compound & space group & case & measured & functional & theoretical band gap [eV] \\
\hline
TiHf6Ba7O21 & R-3, no. 148 & start: r²SCAN & - & GW (G₀W₀@r2SCAN) & 5.01 \\
HfAl2MgN4 & R-3m, no. 166 & - & - & r2SCAN meta-GGA & 2.21 \\
RbAuO2 & Cmcm & - & - & G0W0 with spin-orbit coupling & 4.11 \\
VNaO3 & R3c, no. 161 & - & VNaO3 (C2/c): band gap 3.1 eV (powder, 295 K, diffuse reflectance) & GW (G₀W₀@r2SCAN) & 3.76 \\
NbAgS2 & R-3m, no. 166 & - & - & HSE06 hybrid DFT & 0.28 \\
LiBaHfO2N & Cmcm & - & - & r2SCAN+rVV10 & 1.60 \\
Ca3Al2N4 & P21/c & - & - & HSE06 hybrid DFT & 3.42 \\
TaInOF4 & C2, no. 5 & - & - & HSE06 hybrid DFT & 4.08 \\
SnSb2 & P-3m1, no. 164 & - & - & r2SCAN meta-GGA & 0.00 \\
rock-salt BaPo & - & - & - & HSE06 hybrid DFT & 2.06 \\
LuSCl & Pbcn, no. 60 & - & - & r2SCAN+rVV10 & 3.17 \\
BeSnN2 & Pna21 & - & - & HSE06 hybrid DFT & 2.56 \\
BiAcI & Cmcm, no. 63 & - & - & r2SCAN+rVV10 & 0.00 \\
WMgP2 & P-6m2, no. 187 & - & - & r2SCAN+rVV10 & 0.00 \\
Bi2LuO4Br & P4/mmm, no. 123 & - & - & HSE06 hybrid DFT & 2.32 \\
LaTlSe3 & Pmmn, no. 59 & - & - & HSE06 hybrid DFT & 1.30 \\
ordered Ga0.5Al0.5Te & I4cm, no. 108 & - & - & HSE06 hybrid DFT & 0.62 \\
Ni4La2GeP3 & P4mm, no. 99 & - & - & r2SCAN meta-GGA & 0.00 \\
TiNa2Cs2Se4 & P4_2/mcm, no. 132 & - & - & r2SCAN+rVV10 & 2.18 \\
ZnBa2TeO6 & R-3m, no. 166 & - & band gap 3.52 eV (12-layer polytype, powder, UV-visible absorption) & HSE06 hybrid DFT & 3.84 \\
K2TiSi3O9 & P63/m & - & - & HSE06 hybrid DFT & 5.20 \\
SrLaTe2 & P4/nmm & - & - & GGA-PBE & 0.00 \\
chalcopyrite CdSiAs2 & I-42d & - & band gap 1.6 eV & r2SCAN meta-GGA & 1.09 \\
LiBa2LaPb2 & P-4m2 & - & - & r2SCAN meta-GGA & 0.10 \\